When YbGaAl in P63/mmc is calculated with DFT (r2SCAN), the shear modulus G is 53 GPa and the modulus of elasticity in tension is 123 GPa.
When KAgNpS3 in Cmcm is calculated with DFT (r2SCAN), the shear modulus G is 19 GPa and the modulus of elasticity in tension is 48 GPa.
We ran DFT (r2SCAN) on η-MgZn2 in P63/mmc and found that its shear modulus G is 42.4 GPa and its modulus of elasticity in tension is 107 GPa. As measured, it has a shear modulus of 32.6 GPa (single crystal, Hill average of measured single-crystal elastic constants) and a Young's modulus of 68.65 GPa (hexagonal Laves, polycrystal).
When Sr2MgS3 in P-3m1 is calculated with r2SCAN+rVV10, the shear modulus G is 35 GPa and the modulus of elasticity in tension is 88 GPa.